Computed values

| crystal | space group | case | method | calculated minimum direct band gap [eV] | measured |
|---|---|---|---|---|---|
| RbBiF6 | R-3 | - | DFT (r2SCAN) | 3.950 | - |
| Cd2SeTe | P-4m2 | - | HSE06@PBE | 1.075 | - |
| W3MoS8 | Imm2 | +1% biaxial strain in the (010) plane | GFN1-xTB (tight binding) | 1.468 | Mo0.25W0.75S2 (alloy, P63/mmc): optical gap 1.9 eV (1 layer, reflectance contrast at room temperature) |
| Li2TaNbO6 | R3 | under 2 GPa | PBEsol0 | 5.816 | - |
| ScGaN2 | P4/mmm | under uniaxial strain of -2.4% in the [100] direction, other dimensions fixed | hybrid DFT (HSE06) | 1.498 | - |
| hexagonal Na3P | P63/mmc | - | DFT (r2SCAN) | 1.014 | - |
| NbOCl3 | P42/mnm | -3.6% biaxial strain in the (001) plane | PBE0 | 4.467 | - |
| InGa3Se2S2 | P3m1 | under biaxial strain of -0.75% in the (0001) plane | PBE+D3(BJ) | 1.099 | - |
| Ga3P2As | P3m1 | under biaxial strain of +0.8% in the (0001) plane | HSE06@PBE | 2.015 | - |
| Cs3BrI2 | C2/m | - | PBE+D3(BJ) | 3.877 | - |
| KBiHf2O6 | P4/mmm | - | DFT-PBE | 2.843 | - |
| HgZnS2 | P3m1 | +4.5% shear strain between [1-100] and [11-20] | HSE06@PBE | 1.186 | - |